Computed values

[PBEsol] delafossite AgInO2 [R-3m], -3% biaxial strain in the (11-20) plane: cell volume per atom = 14.2 Å³/atom; vs measured: unstrained AgInO2 (R-3m): volume 14.63 Å³/atom (diffraction)
[PBEsol] B4VW [Pmmm], uniaxial strain ∥ [100]: +2%: cell volume per atom = 8.3 Å³/atom
[PET-OMAD-S (machine-learned potential)] BaO3V [Cmmm]: cell volume per atom = 11.9 Å³/atom
[r2SCAN] SSb4Sc5 [I4/m]: cell volume per atom = 23.9 Å³/atom
[r²SCAN+rVV10] GeS2SnTe2 [P-3m1]: cell volume per atom = 24.9 Å³/atom
[MACE-MPA-0 (machine-learned potential)] Co2PdSi2 [P4/mbm], under biaxial strain of +2.4% in the (100) plane: cell volume per atom = 11.9 Å³/atom
[r2SCAN] InSr2Te4Y [P2/m]: cell volume per atom = 35.5 Å³/atom
[PET-OMat-S (machine-learned potential)] BaP3W [C2/m]: cell volume per atom = 25.8 Å³/atom